[PET-MAD-S 1.6 (machine-learned potential)] In₃Al₂N₄Sb (#160): c11 = 188.1 GPa, c12 = 88.34 GPa, c13 = 22.79 GPa, c33 = 136.4 GPa, c44 = -14.35 GPa
[GGA-PBEsol] Au, +0.75% uniaxial strain along [111]: DOS within ~0.2 eV of EF = 0.285 states/eV per atom, average Fermi velocity = 13.37 10⁵ m/s, ħω_p (directional average) = 8.948 eV, ab-plane unscreened plasma frequency = 8.978 eV, Drude ħω_p (c-axis component) = 8.888 eV, bulk resistivity × MFP, directional mean = 8.354 10⁻¹⁶ Ω m² [experiment: unstrained Au (Fm-3m): plasma energy 9.03 eV (by Drude fit to optical constants), plasma energy 9 eV, plasma energy 9 eV (Drude, interband term separate)]
[r2SCAN meta-GGA] YAgSn₂S₄ (#10), -1% uniaxial strain along [001]: strain energy per atom = 0.540 meV/atom, stress along the uniaxial loading direction (positive for tension) = -0.744 GPa
[r2SCAN meta-GGA] SrPbHf₂O₆ (#44): lattice constant a = 5.807 Å, b lattice parameter = 8.144 Å, lattice constant c = 5.838 Å, theoretical density = 8.995 g cm⁻³, average nearest-neighbor distance = 2.172 Å, d_min(Pb–first shell) = 2.596 Å
[DFT-LDA] Rb₂TeS₂ (#36), +2% biaxial strain in the (001) plane: strain energy per atom = 3.770 meV/atom, mean in-plane stress (negative in compression) = 0.992 GPa
[GGA-PBEsol] Cu2HgZrSe2Te2 (Fmm2), -1% biaxial strain in the (100) plane: calculated minimum direct band gap = 0.212 eV
[HISS+SOC] beta-AuSe, +1.5% uniaxial strain along [001], other dimensions held (remark: doubtful): calculated E_gap = 0.5 eV [experiment: unstrained AuSe (α, C2/m): band gap 0.6 eV (bulk)]
[DFT-LDA] SnSi₆C (#111): E_form = 0.3 eV per atom
[MACE-MPA-0+D3(BJ) (machine-learned potential)] ordered In₀.₈Al₀.₂P (#119): GH = 32.10 GPa, Young's modulus E in the Hill approximation = 84.77 GPa, c11 = 131.9 GPa, c12 = 38.89 GPa, c13 = 65.79 GPa, c33 = 102.9 GPa
[r2SCAN meta-GGA] CdZn3S3Se (Pmm2): electron effective mass m* = 0.17 m0
[B3LYP] α-Mg₃Sb₂: calculated E_gap = 1.0 eV [experiment: band gap 0.82 eV (α, 298 K)]
[r2SCAN meta-GGA] Pb₄SSe₂Te (#10): wavenumber of the lowest-lying optical phonon at the Brillouin zone centre (negative if imaginary) = -48.99 cm-1
[r2SCAN meta-GGA] FePtNi₂B₂ (#42): volume per atom = 10 A^3/atom
[GGA-PBEsol] RbMgAsBr₅Cl (#1): calculated E_gap = 3.1 eV
[r2SCAN meta-GGA] ordered In₀.₄Al₀.₆N (#160), at 10 GPa: calculated E_gap = 1.5 eV
[r2SCAN meta-GGA] Fe₃PtNi₂ (#65): magnetic moment = 1.8 μB/atom
[SevenNet-l3i5 (machine-learned potential)] W₂RuPt (#139): c44 = 116.9 GPa, Poisson's ratio (Voigt–Reuss–Hill average) = 0.383, polycrystalline longitudinal elastic wave velocity vl = 4.775 km/s, polycrystalline transverse sound velocity = 2.077 km/s, elastic Debye temperature θD = 280.8 K
[r2SCAN meta-GGA] RuPtCuAl₃ (#139): calculated E_gap = 0.0 eV
[r2SCAN+SOC] SrLaAgSeTe₂ (#63): calculated minimum direct band gap = 1.591 eV
[rVV10] LiCuHfBr₆ (#146), +1.5% shear strain between [1-100] and [0001]: wavenumber of the lowest-lying optical phonon at the Brillouin zone centre (negative if imaginary) = 47.83 cm-1
[r2SCAN meta-GGA] MnCo₂Ge (#225), -1.5% biaxial strain in the (001) plane: theoretical density = 8.990 g cm⁻³, average nearest-neighbor distance = 2.451 Å, d_min(Co–first shell) = 2.451 Å, longest Co–neighbour distance in the first coordination sphere = 2.451 Å, (001) out-of-plane strain = 1.709 %
[BEEF-vdW] CoB (Pnma), +4.5% shear strain between [001] and [010] (remark: without LO-TO splitting): ω_max(Γ) = 738 cm-1
[G0W0+BSE] ZrSn2O6 (P-31m), on the lattice of ZrGe2O6: electron–hole binding energy of the lowest direct excitonic state = 0.701 eV, first bright exciton energy EX = 6.692 eV, n_BSE(589 nm) = 2.062
[HSE06 hybrid DFT] ZrMoZn₄ (#216), -0.5% biaxial strain in the (111) plane: calculated E_gap = 0.0 eV